First-principles data

MACE-MPA-0 (machine-learned potential) predicts that ordered In₀.₅Ga₁.₅O₃ (R3, No. 146) has an atomic volume of 11 Å3/atom. PET-OMAD-S (machine-learned potential) predicts that TaNb₄CN₄ (P3m1, No. 156) has a G_Hill of 178.5 GPa, a Young's modulus (Voigt–Reuss–Hill average) of 445.1 GPa, an elastic stiffness coefficient c11 of 508.2 GPa, an elastic stiffness coefficient c12 of 167.9 GPa, an elastic stiffness coefficient c13 of 157.3 GPa and an elastic stiffness coefficient c33 of 672.3 GPa. DFT-PBE gives Hf₃VN₄ (Imm2, No. 44) an electronic density of states near the Fermi level (within about 0.2 eV) of 0.428 states/eV per atom. HSE06@PBE predicts that monoclinic ZrO₂ (P2₁/c, No. 14) (+2% uniaxial strain along [001], other dimensions held) has a calculated bandgap of 5.6 eV. Measurements on unstrained ZrO2 (P21/c) find a band gap of 5.5 eV.